According to DFT-r2SCAN, HgZn3S3Te in R3m (+0.8% biaxial strain in the (0001) plane) has a unit cell dimension a of 4.013 Å, a lattice parameter c of 40.10 Å, a volumetric mass density of 5.528 g/cm³, an average nearest-neighbor distance of 2.415 Å, a shortest Zn–neighbor distance in the first coordination shell of 2.334 Å and a longest center-to-vertex distance in the Zn coordination polyhedron of 2.642 Å. At the SevenNet-l3i5 (machine-learned potential) level, Rh<sub>3</sub>Al<sub>4</sub> in R-3m, no. 166 shows a second-order elastic constant C<sub>44</sub> of 28.66 GPa, a Poisson's ratio (Voigt–Reuss–Hill average) of 0.378, a v<sub>L</sub> (polycrystal) of 5.697 km/s, a transverse acoustic velocity v<sub>T</sub> in polycrystalline form of 2.525 km/s and a Debye characteristic temperature from elastic data of 344.0 K. According to rSCAN, MoTeSe in Pmn21 has a density of states N(E) averaged over approximately E<sub>F</sub> ± 0.2 eV of 0.352 states/eV per atom. At the DFT-r2SCAN level, Sc<sub>4</sub>AlSeS<sub>2</sub> in P2/m, no. 10 shows a formation energy from the elements of -1.56 eV per atom. According to DFT-PBEsol, Ca2FeMoO6 in P4/mmm (remark: doubtful) has an atomic volume of 11.5 Å^3/atom. In experiments on Ca2FeMoO6 (P21/c), the volume is 11.52 Å³/atom (diffraction). At the DFT (LDA) level, C<sub>36</sub>H<sub>22</sub>Br<sub>3</sub>N<sub>10</sub> in P-1, no. 2 shows a largest local spin magnetic moment μ<sub>spin</sub> of 0.037 μB. According to DFT (LDA), VW<sub>3</sub>O<sub>8</sub> in Pmmm, no. 47 (remark: doubtful: it includes the strain energy of another functional's geometry) has an energy relative to the Immm ordering of 23.71 meV/atom. At the DFT (LDA) level, RhCo<sub>3</sub> in P-6m2, no. 187 shows a density of states N(E) averaged over approximately E<sub>F</sub> ± 0.2 eV of 1.317 states/eV per atom, an average Fermi velocity of 2.572 10⁵ m/s, a spin polarization near the Fermi level of -3.03 % and a largest local spin magnetic moment μ<sub>spin</sub> of 1.634 μB. At the SevenNet-0+D3(BJ) (machine-learned potential) level, Mg<sub>2</sub>Mn<sub>2</sub>S<sub>3</sub>Se in Cm, no. 8 (+3% strain applied along the [001] axis) shows an atomic volume of 22.7 Å^3/atom. At the DFT (LDA) level, BaPtIrSi2 in I-4m2 shows a density of states N(E) averaged over approximately E<sub>F</sub> ± 0.2 eV of 0.423 states/eV per atom. According to DFT-HSE06, Cd<sub>2</sub>SSe in R-3m, no. 166 (+3% [1-100]/[11-20] shear strain) has a calculated band-gap energy of 0.52 eV. At the DFT-PBEsol level, Lu<sub>5</sub>Ru<sub>4</sub>In in P4/mmm, no. 123 shows an atomic volume of 19.0 Å^3/atom. According to rVV10, C4H10F4SiS2 in P21/c has a VRH shear modulus G of 4.82 GPa, a Hill Young's modulus E<sub>H</sub> of 13.03 GPa and a Poisson's ratio (Voigt–Reuss–Hill average) of 0.351. According to PET-OMAD-S (machine-learned potential), Hg<sub>3</sub>Be<sub>2</sub>Se<sub>4</sub>Te in Imm2, no. 44 has an atomic volume of 24.0 Å^3/atom. At the DFT-PBEsol level, Pb2GeZnTe4 in Cmmm shows an atomic volume of 29.3 Å^3/atom. At the DFT-PBEsol level, Fe<sub>4</sub>Pd<sub>4</sub>Pt<sub>5</sub> in I4/m, no. 87 shows a magnetic moment per atom of 1.17 μ_B/atom. According to DFT-r2SCAN, BaMn2Sn2 in I4/mmm has an atomic volume of 26.6 Å^3/atom. According to DFT-r2SCAN, W<sub>2</sub>Pt<sub>4</sub>CuNi in P4/nmm, no. 129 has a formation energy from the elements of -0.19 eV per atom. According to DFT (LDA), ScCu<sub>4</sub>Sb<sub>2</sub> in P4<sub>2</sub>/mnm, no. 136 (remark: doubtful: it includes the strain energy of another functional's geometry) has a formation energy from the elements of -0.13 eV per atom. According to SCAN, HgGaSe<sub>2</sub> in I4/mcm, no. 140 (under 4 GPa) has a calculated band-gap energy of 0.00 eV. According to DSH, NaO<sub>2</sub>Cl in C2/c, no. 15 has a calculated lowest direct bandgap of 6.960 eV. According to CHGNet 0.3.0+D3(BJ) (machine-learned potential), C<sub>2</sub>H<sub>5</sub>N<sub>7</sub>O<sub>4</sub> in P2<sub>1</sub>/c, no. 14 (under 1 GPa) (remark: doubtful: it relaxed to a cell whose proportions differ from the given one's by over 8%; without LO-TO splitting) has an ω<sub>max</sub>(Γ) of 3238 cm⁻¹. According to DFT-PBEsol, barium hexaboride in Pm-3m, no. 221 has a VRH shear modulus G of 134.0 GPa, a Hill Young's modulus E<sub>H</sub> of 310.2 GPa, a second-order elastic constant C<sub>11</sub> of 397.6 GPa, a second-order elastic constant C<sub>12</sub> of 27.38 GPa, a second-order elastic constant C<sub>44</sub> of 107.7 GPa and a Poisson's ratio (Voigt–Reuss–Hill average) of 0.157. In the lab, BaB6 (Pm-3m) shows a Young's modulus of 385 GPa (CaB6 type). At the DFT-PBEsol level, Hf<sub>2</sub>TiVO<sub>8</sub> in Pmm2, no. 25 (-0.8% strain applied along the [010] axis) shows a magnetic moment per atom of 0.08 μ_B/atom. At the DFT-r2SCAN level, TaMnNi<sub>2</sub> in P4/mmm, no. 123 shows a density of states N(E) averaged over approximately E<sub>F</sub> ± 0.2 eV of 0.405 states/eV per atom, an average Fermi velocity of 4.085 10⁵ m/s, a spin polarization near the Fermi level of -90.31 %, a VRH shear modulus G of 104.0 GPa, a Hill Young's modulus E<sub>H</sub> of 266.1 GPa and a second-order elastic constant C<sub>11</sub> of 266.7 GPa. At the DFT-r2SCAN level, BaPbZr<sub>2</sub>O<sub>6</sub> in Amm2, no. 38 shows a volumetric mass density of 7.001 g/cm³, an average nearest-neighbor distance of 2.184 Å, a unit cell dimension a of 4.180 Å, a length of lattice vector b of 8.399 Å, a lattice parameter c of 8.416 Å and an avg. NN distance at the Zr site (5 neighbors) of 2.093 Å. At the PET-OMat-S (machine-learned potential) level, Mo<sub>3</sub>Co<sub>2</sub>NiSi<sub>3</sub> in P3m1, no. 156 shows a lowest optical-branch frequency at the BZ center (negative for an imaginary mode) of 75.37 cm⁻¹. At the PET-MAD-S 1.6 (machine-learned potential) level, Cs<sub>2</sub>GeF<sub>2</sub>Br<sub>2</sub>Cl<sub>2</sub> in Fmmm, no. 69 shows a formation energy from the elements of -2.00 eV per atom. At the DFT-PBEsol level, Pd<sub>2</sub>CuGa in P4/mmm, no. 123 (biaxially strained by +1.6% in the (001) plane) shows a density of states N(E) averaged over approximately E<sub>F</sub> ± 0.2 eV of 0.195 states/eV per atom, an average Fermi velocity of 6.459 10⁵ m/s, an E<sub>strain</sub> of 3.534 meV/atom and an average in-plane normal stress (+ tensile, − compressive) of 2.590 GPa. At the DFT-PBEsol level, VMnIrRh in Pmmm, no. 47 (remark: doubtful) shows a unit cell dimension a of 3.622 Å, a length of lattice vector b of 3.769 Å, a lattice parameter c of 3.785 Å, a volumetric mass density of 12.89 g/cm³, an average nearest-neighbor distance of 2.614 Å and a shortest Mn–neighbor distance in the first coordination shell of 2.614 Å. At the r2SCAN+rVV10 level, CI<sub>3</sub>F in Pnma, no. 62 (under 4.5 GPa) (remark: doubtful) shows a m<sub>e</sub>* of 1.19 m_0. According to rVV10, C<sub>4</sub>H<sub>8</sub>I<sub>4</sub>Sn in P-42<sub>1</sub>c, no. 114 (under 4.5 GPa) has an atomic volume of 15.4 Å^3/atom. Experimentally, C4H8I4Sn (P-421c) at ambient pressure has a volume of 19.25 Å³/atom (298 K, diffraction).